First-principles data

formula	space group	experiment	functional	remark	result
BaTeF6	Cm	-	r2SCAN	-	calculated minimum direct energy gap 5.20 eV
Cu4O3	No. 141	Cu4O3 (paramelaconite, I41/amd): smallest direct gap 1.37 eV (film, 300 K, UV-Vis-NIR transmission and reflectance)	r2SCAN+U	-	calculated minimum direct energy gap 1.33 eV
Mg2TlSbO6	No. 146	-	HSE06	-	calculated minimum direct energy gap 3.00 eV
CaAlNbO5	Cc	-	PBE0	-	calculated minimum direct energy gap 5.85 eV; bandgap calculated with spin–orbit coupling (SOC) 5.79 eV; crystal density 3.95 g/cm³
TiGaScMgO6	No. 146	-	HSE06	-	calculated minimum direct energy gap 5.39 eV; bandgap calculated with spin–orbit coupling (SOC) 5.27 eV
wurtzite-derived orthorhombic zinc tin nitride	No. 33	-	HSE06	-	calculated minimum direct energy gap 1.41 eV; crystal density 6.55 g/cm³; energy relative to competing phases 26 meV/atom
BeTe	F-43m	smallest direct gap 4.1 eV (zinc blende, 300 K, optical reflection), density 5.09 g/cm³ (zincblende, calculated density)	HSE06+D3	-	calculated minimum direct energy gap 4.42 eV; crystal density 5.33 g/cm³; energy relative to competing phases -451 meV/atom
Ti2Cs6O7	No. 14	-	HSE06	-	calculated minimum direct energy gap 4.85 eV; bandgap calculated with spin–orbit coupling (SOC) 4.85 eV
aluminium titanate	No. 58	-	HSE06	-	calculated minimum direct energy gap 4.08 eV
In4Te7Se3	No. 10	-	r2SCAN+rVV10	-	calculated minimum direct energy gap 1.03 eV
(NF3)2·HF	No. 5	-	HSE06	-	calculated minimum direct energy gap 8.74 eV
Sc2O2Se	No. 139	-	HSEsol	-	calculated minimum direct energy gap 3.11 eV; crystal density 4.65 g/cm³; energy relative to competing phases 65 meV/atom
BaSbTe3	No. 19	-	HSE06	-	calculated minimum direct energy gap 1.13 eV
Ag3BO3-I	R32	-	HSE06	-	calculated minimum direct energy gap 1.16 eV; crystal density 6.27 g/cm³; energy relative to competing phases 73 meV/atom
cadmium titanium oxide	No. 26	CdTiO3 (orthorhombic, Pnma): density 6.5 g/cm³ (298 K); CdTiO3 (Pnma): band gap 2.8 eV (powder, diffuse reflectance)	r2SCANh	-	calculated minimum direct energy gap 3.70 eV; bandgap calculated with spin–orbit coupling (SOC) 3.70 eV; crystal density 6.33 g/cm³; energy relative to competing phases 27 meV/atom
silver aluminium selenide	No. 19	AgAlSe2 (I-42d): band gap 2.55 eV	HSE06	-	calculated minimum direct energy gap 2.53 eV
titanium tetrafluoride	No. 139	-	HSE06	-	calculated minimum direct energy gap 5.02 eV
Al4Sb3As	P-43m	-	HSE06	-	calculated minimum direct energy gap 1.57 eV
Nb3Er3Sr4Ba2O18	No. 12	-	HSE06	4f levels left out	calculated minimum direct energy gap 4.79 eV; bandgap calculated with spin–orbit coupling (SOC) 4.72 eV
TaEu2PrO6	No. 14	-	HSE06	4f levels left out	calculated minimum direct energy gap 2.26 eV
lithium metaborate	No. 36	LiBO2 (P21/c): optical gap 7.56 eV (vacuum-UV transmission cutoff)	HSE06	-	calculated minimum direct energy gap 7.07 eV
Na2AgAuO4	P2/m	-	HSE06	-	calculated minimum direct energy gap 2.70 eV
Ca3GeTe4	No. 166	-	r2SCAN	-	calculated minimum direct energy gap 1.90 eV
MoNbLiS4	No. 10	-	HSE06+D3	-	calculated minimum direct energy gap 1.86 eV; crystal density 4.94 g/cm³; energy relative to competing phases 36 meV/atom